Calculated properties

Formula & Symmetry & Case & Theory & Remark & Result & experiment \\
\hline
ordered W₀.₅Mo₀.₅SSe & P6̄m2 & ε_biax = -2.4% in the (0001) plane & GFN1-xTB (tight binding) & doubtful: it relaxed to a cell whose proportions differ from the given one's by over 8% & E(ε) − E(0) 13.08 meV atom⁻¹; mean in-plane stress (negative in compression) -5.011 GPa & - \\
Ge₅O₆ & P2₁/c & - & rev-vdW-DF2 & - & volume 14.2 Å3/atom & - \\
vanadium(III) oxide chloride & Pmmn & ε_biax = -0.8% in the (001) plane & r²SCAN+D3(BJ) & - & volume 16.2 Å3/atom & unstrained VOCl (Pmmn): volume = 16.44 Å³/atom (diffraction) \\
TiBrCl & P4/nmm & - & SCAN & - & theoretical band gap 1.98 eV & - \\
ZrSiC₂ & P3m1 & ε_biax = +0.8% in the (0001) plane & r²SCAN+D3(BJ)-ATM & - & orientationally averaged effective hole mass (harmonic average) 1.287 m₀ & - \\
10H-zinc(II) sulfide & - & P63mc symmetry prior to optimization & SevenNet-l3i5 (machine-learned potential) & - & volume 20.2 Å3/atom & volume = 19.76 Å³/atom (10-layer polytype, diffraction) \\
ordered Sn₀.₅Ge₀.₅ & P6₃/mmc & - & r²SCAN & doubtful & avg. Fermi velocity v_F 10.13 10⁵ m/s & - \\
SrPdGa₃ & Cmcm & uniaxial [100] strain of +2% & r²SCAN & - & DOS within ~0.2 eV of E_F 0.276 states/eV per atom; E(ε) − E(0) 2.188 meV atom⁻¹; uniaxial normal stress (compression negative) 1.652 GPa & - \\
SnReTe₄ & P6̄m2 & - & LDA & - & DOS within ~0.2 eV of E_F 0.729 states/eV per atom & - \\
LiTl₂Bi₃Se₆ & C2/m & ε_biax = -1.5% in the (010) plane & PBE & - & lattice constant a 14.51 Å; unit-cell edge length b 4.308 Å; unit-cell edge length c 12.18 Å; density ρ 7.422 g/cc; mean nearest-neighbour (NN) spacing 2.964 Å; distance from thallium to the closest atom in its first coordination shell 3.154 Å & - \\
ScPb₂NbO₆ & P4/mmm & - & LAK & doubtful & electron effective mass m* 0.47 m₀ & - \\
SnCdSeTe & R3m & - & LDA & - & volume 26.1 Å3/atom & - \\